Calculated properties

1. CoRh2Zn [P4/mmm, no. 123]: DFT-HSE06 volume 13.3 Å3/atom
2. Ga3InP3Sb [Amm2, no. 38]: DFT-r2SCAN ρ 4.739 g cm⁻³, nearest-neighbor distance averaged over all atoms 2.412 Å, length of lattice vector a 4.044 Å, lattice parameter b 8.117 Å, lattice constant c 11.50 Å, average In-site bond length (4 nearest neighbors) 2.570 Å
3. Pt [Fm-3m, no. 225]: DFT-r2SCAN volume 15.3 Å3/atom; vs experimental value: volume = 15.09 Å³/atom (diffraction)
4. Zn2SiO4-III, +1% biaxial strain in the (010) plane: PET-OMat-S (machine-learned potential) E(ε) − E(0) 1.035 meV per atom, mean in-plane normal stress in the tension-positive convention 1.297 GPa